Computed values

Formula	Symmetry	System	Functional	Remark	Result	experimental value
BeCdSe2	Pna21, no. 33	-	r2SCAN	-	heat of formation -0.83 eV per atom	-
Mg2La3Zn	Cmmm, no. 65	-	PBEsol	doubtful: the average over energy may be far from the value at the Fermi level itself, and can even change the other way	near-Fermi-level density of states (DOS, window half-width ≈ 0.2 eV) 1.038 states/eV per atom	-
Ta3Pb	P4/mmm, no. 123	-	r2SCAN	-	crystallographic density D_x 16.19 g/cm^3; mean nearest-neighbor separation 2.904 Å; a-axis length 3.530 Å; c lattice constant 6.172 Å; average distance from the Pb site to its 14 nearest neighbors 3.159 Å	-
Sn2PbSiO8	Cmm2, no. 35	-	HSE06	-	calculated band gap 2.13 eV	-
In4Ga2NPSb4	Pmm2, no. 25	-	PBEsol	-	near-Fermi-level density of states (DOS, window half-width ≈ 0.4 eV) 0.157 states/eV per atom; maximum zone-centre phonon frequency ω_max of the modelled cell 483.6 cm-1	-
cubic MgO2	-	-	SCAN	-	average volume per atom 9.3 Å³ per atom	-
InGaPSb	Pmm2, no. 25	-	PBEsol	-	average volume per atom 26.8 Å³ per atom	-
Co2FeSi	Fm-3m, no. 225	+2.25% (001) biaxial strain	PBEsol	without LO-TO splitting	ω_max(Γ) 325 cm-1	-
Rb3ClBr2	P-3m1, no. 164	in the unit cell of Cs3ClBr2	r2SCAN	without LO-TO splitting	ω_max(Γ) 110 cm-1	-
α-Ti	P63/mmc, no. 194	-	PBEsol	doubtful	ρ_ab (phonon-limited, 300 K) 57.64 μΩ cm; ρ_ph(300 K) along c 53.59 μΩ cm; electron-phonon coupling parameter 0.726; electron mean free path (EMFP) at 300 K 2.389 nm	resistivity 45.35 μΩ cm (single crystal, in the basal plane, 273 K), resistivity 48 μΩ cm (hexagonal, single crystal, along c, 298 K), electron–phonon coupling constant 0.38 (hcp)
InAl5As6	C222	-	PBEsol	-	calculated minimum vertical band gap 1.408 eV	-
HgPb2Cl4	C2/m	-	r2SCAN	-	heat of formation -1.12 eV per atom	-
Ca3Cd2P4	C2/m	-	GAM	-	heat of formation -0.37 eV per atom	-
Ta3VW4	P4/mmm, no. 123	-	PBEsol	-	C33 395.5 GPa; C44 62.85 GPa; polycrystalline Poisson's ratio ν (Hill average) 0.369; v_L (polycrystal) 4.579 km/s; transverse wave speed c_T in a polycrystalline solid 2.086 km/s; elastic Debye temperature θ_D 278.0 K	-
InSnSb	P3m1	+0.75% uniaxial strain along [0001]	HSE06	without LO-TO splitting	ω_max(Γ) 128 cm-1	-
PdGeS4	P2/m	at 8 GPa	vdW-DF-C09	-	minimum optical phonon frequency ω_min at the Γ point (imaginary modes negative) 121.1 cm-1	-
Zr2NiAu	P4mm, no. 99	-	WC	-	near-Fermi-level density of states (DOS, window half-width ≈ 0.2 eV) 0.687 states/eV per atom; mean carrier speed at the Fermi energy 3.687 10⁵ m/s	-
Zr2CO	P4/mmm	-	MACE-MPA-0 (machine-learned potential)	-	average volume per atom 12.6 Å³ per atom	-
Li2GeMoN4	I-4, no. 82	-	PBEsol	-	bulk modulus 87 GPa	-
Pb3CdSSe3	Imm2, no. 44	+1% (001) biaxial strain	rVV10	-	average volume per atom 28.6 Å³ per atom	-
Y3HfN4	Cmmm	-	PET-OMat-S (machine-learned potential)	-	heat of formation -1.83 eV per atom	-
Co7Ag	Fm-3m, no. 225	in the unit cell of Co7Cu	LDA	-	near-Fermi-level density of states (DOS, window half-width ≈ 0.2 eV) 1.216 states/eV per atom; spin polarization near E_F -54.21 %; highest spin magnetic moment among all atomic sites 1.487 Bohr magnetons	-
BeZnTe2	Pmn21, no. 31	-	PBEsol	-	average volume per atom 24.9 Å³ per atom	-
Ti8Mo2NiPt	I4/mmm, no. 139	-	EAM (force field)	-	maximum zone-centre phonon frequency ω_max of the modelled cell 290.6 cm-1	-